Computed values

- Pd2Pt2Al (I4/mmm, tetragonal), uniaxially strained by +3% along [100]: EAM (force field) E_strained − E_unstrained 6.153 meV/atom, tension-positive uniaxial stress 4.006 GPa
- Sn3Pb3STe5 (Cm, monoclinic), biaxial ε_∥ = -1.6%, (001) plane: DFT-HSE06 theoretical lowest direct bandgap 0.641 eV, E_strained − E_unstrained 3.252 meV/atom, half-trace of the in-plane stress tensor (compression negative) -1.147 GPa
- FeCo7 (Fm-3m, cubic), biaxial ε_∥ = -2%, (001) plane: DFT-PBEsol cell volume per atom 10 Å³ per atom
- Fe3Rh2PtNi2 (Cm, monoclinic): DFT-PBEsol cell volume per atom 12 Å³ per atom
- BaLiSi (P63/mmc, hexagonal), fixed BaZnSi cell: HSE12 average DOS within approximately ±0.2 eV of the Fermi level 0.473 states/eV per atom
- Yb4P2O (I4/mmm): DFT-PBEsol elastic stiffness coefficient c13 32.00 GPa, elastic stiffness coefficient c33 155.2 GPa, elastic stiffness coefficient c44 42.60 GPa, 50th-percentile optical transition energy 3.876 eV, Voigt-Reuss-Hill Poisson ratio ν_VRH 0.216, polycrystalline longitudinal elastic wave velocity v_l 4.046 km/s
- Fe2Al3 (P-3m1, trigonal): DFT (LDA) (remark: not the ground state; doubtful; without LO-TO splitting) maximum zone-center phonon frequency (no LO-TO splitting) 415 cm⁻¹
- Pb6SSe4Te (P3m1), +2.4% biaxial strain in the (0001) plane: SevenNet-0 (machine-learned potential) E_strained − E_unstrained 5.023 meV/atom, half-trace of the in-plane stress tensor (compression negative) 1.141 GPa
- AgSeO3 (C2/m, monoclinic): DFT (LDA) formation energy from the elements -0.6 eV per atom
- Sc3Cu2Hg (P4/mmm, tetragonal): DFT (LDA) formation energy from the elements -0.4 eV per atom
- AgSc2AsSe2 (I-4m2, tetragonal): WC (remark: without LO-TO splitting) maximum zone-center phonon frequency (no LO-TO splitting) 275 cm⁻¹
- CrPd8 (I4/mmm, tetragonal), alternating spin-up and spin-down (101) planes: DFT-PBEsol (remark: doubtful) ΔE vs. ferromagnetic start -47.70 meV per Cr atom
- C8H4N2S2 (P21/c), at 4.5 GPa: DFT (LDA) theoretical lowest direct bandgap 2.667 eV
- AlSbSiS (P3m1), on the lattice of AlAsSiS: mBEEF average DOS within approximately ±0.2 eV of the Fermi level 0.064 states/eV per atom
- Cu6SnMoS8 (F-43m, cubic): MACE-MPA-0 (machine-learned potential) formation energy from the elements -0.4 eV per atom
- Ru6In5P (Immm): HISS theoretical E_g 0.0 eV
- BaRh2Sb2 (I4/mmm), on the lattice of BaRh2As2: rev-vdW-DF2 average DOS within approximately ±0.2 eV of the Fermi level 0.490 states/eV per atom
- Sr2Zn3Ga4Pb (P-4m2), +1.6% uniaxial strain along [110], other dimensions held: DFT-PBEsol average DOS within approximately ±0.2 eV of the Fermi level 0.336 states/eV per atom, E_strained − E_unstrained 1.516 meV/atom, tension-positive uniaxial stress 1.457 GPa
- LaCuGe (P-6m2, hexagonal): DFT-r2SCAN (remark: without LO-TO splitting) maximum zone-center phonon frequency (no LO-TO splitting) 213 cm⁻¹
- CaAgTeI (R-3m): PET-MAD-S 1.6+D3(BJ) (machine-learned potential) lowest zone-center optical phonon frequency (negative if imaginary) 20.69 cm⁻¹
- cubic perovskite LaTiO3: MACE-MPA-0 (machine-learned potential) cell volume per atom 12 Å³ per atom; vs experimental value: volume = 12.05 Å³/atom (diffraction)
- GaB2P2Sb (P3m1, trigonal): vdW-DF3-opt1 (remark: doubtful: the gap is so narrow that the bands may be inverted) hole effective mass (harmonic mean over directions) 0.232 m_0
- C5H5ClIAs (P21/m): vdW-DF theoretical E_g 2.5 eV
- Na2FeBr4 (Cmmm, orthorhombic), spin spiral with a rotation angle of 120°: DFT-PBEsol average distance from each atom to its closest neighbor 2.699 Å